ZrPt4Au4 in I4/mmm, +2.25% shear strain between [100] and [001] | EAM (force field) | energy relative to the unstrained cell 0.888 meV/atom | shear stress 0.751 GPa
Co3NiSe4S4 in C2/m | MS-PBEl | density of states within about 0.4 eV of the Fermi level 0.479 states/eV per atom
CaZn2O3 in Immm, at 10 GPa | optB88-vdW | calculated band gap 1.57 eV
CoNi3 in P-6m2, +1.5% biaxial strain in the (0001) plane | N12 | calculated band gap 0.00 eV
Sc5NbRu8In2 in P2/m | r2SCAN meta-GGA | density 8.685 g/cm³ | mean distance to the nearest neighbour 2.706 Å | lattice constant a 7.776 Å | lattice constant b 4.519 Å | lattice constant c 7.836 Å | β of the conventional cell 109.7 °
HfZrSeO5 in Pm, -0.5% uniaxial strain along [010] | vdW-DF-C09 | calculated smallest direct gap 1.057 eV
La2Sc4As2S in Cm | DFT (PBEsol) | volume 23.1 Å³ per atom
GeS2 in P4_2/nmc | PET-MAD-S 1.6+D3(BJ) (machine-learned potential) | volume 22.4 Å³ per atom [observed: GeS2 (I-42d): volume = 22.88 Å³/atom (diffraction)]
IrSn2 in Fm-3m | vdW-DF-C09 | energy of formation -0.21 eV per atom
Y4AuCd in P4/mmm | WC | density of states within about 0.2 eV of the Fermi level 1.698 states/eV per atom
Ta2NbRe4 in C2/m | r2SCAN meta-GGA | mean distance from the Nb site to its 8 nearest neighbours 2.750 Å
Ca2MgZnN in P4/mmm | SevenNet-l3i5 (machine-learned potential) | energy of formation -0.49 eV per atom
PtTl2F6 in P-3m1, +1.5% uniaxial strain along [1-100] | DFT (PBEsol) | reflectance at 589 nm 13.78 % | refractive index at 589 nm 2.181 | extinction coefficient at 589 nm 0.003 | refractive index at 193 nm 2.687 | extinction coefficient at 193 nm 1.097
Pt2SiGe2 in R3m | DFT-LDA (remark: doubtful: it includes the strain energy of another functional's geometry) | energy of formation 0.16 eV per atom
CdZr3C2 in P6_3/mmc | MS-PBEl | density of states within about 0.4 eV of the Fermi level 0.469 states/eV per atom
La2FePdGe4 in Amm2, no spin | LDA (VWN) (remark: doubtful: it includes the strain energy of another functional's geometry) | energy relative to the ferromagnetic start -216.2 meV per Fe atom
CaPbTl2Se2Br2 in R3m | HSE06 hybrid DFT | calculated band gap 1.68 eV
NbSiSe in P4/nmm, -1.6% biaxial strain in the (001) plane | DFT-LDA | density of states within about 0.2 eV of the Fermi level 0.442 states/eV per atom
corundum-type Mg4Ta2O9 in P-3c1, -1.5% biaxial strain in the (0001) plane | DFT (PBEsol) (remark: doubtful) | hole mass (harmonic mean over directions) 1.198 m_e
Sr2AgO2Br in R-3m | r2SCAN meta-GGA | median energy of the optical transitions 7.824 eV
W2Ru5Al in Amm2, on the lattice of W2Ru5Co | HSE12 | density of states within about 0.2 eV of the Fermi level 0.395 states/eV per atom
KCN in Pmmn | DFT (PBEsol) | elastic Debye temperature 227.8 K [observed: KCN (NaCl structure, Fm-3m): Debye temperature = 123 K (from elastic constants, from measured elastic constants)]
BaAg2SiS3Se in P1 | DFT-LDA | calculated smallest direct gap 1.236 eV
Ni2SSe2 in R-3m, at 6 GPa | r2SCAN+rVV10 | volume 14.9 Å³ per atom